Calculated properties

With PBE+U, we obtain for CrNa3F7 [Cm, No. 8] a largest spin moment on one atom of 2.110 μB. Calculations on EuLaO3 [P3m1, No. 156] with DFT-PBEsol yield a largest spin moment on one atom of 6.036 μB. Experimentally, unstrained AlP (F-43m) has a band gap of 2.45 eV (300 K, indirect absorption edge). With GW (G₀W₀@PBE), we obtain for zinc-blende aluminum phosphide [F-43m, No. 216] ((110) plane strained biaxially by -1%) a computed band gap of 2.21 eV. With SevenNet-l3i5+D3(BJ) (machine-learned potential), we obtain for HfGeSi2O8 [Imm2, No. 44] a formation energy of -2.56 eV/atom.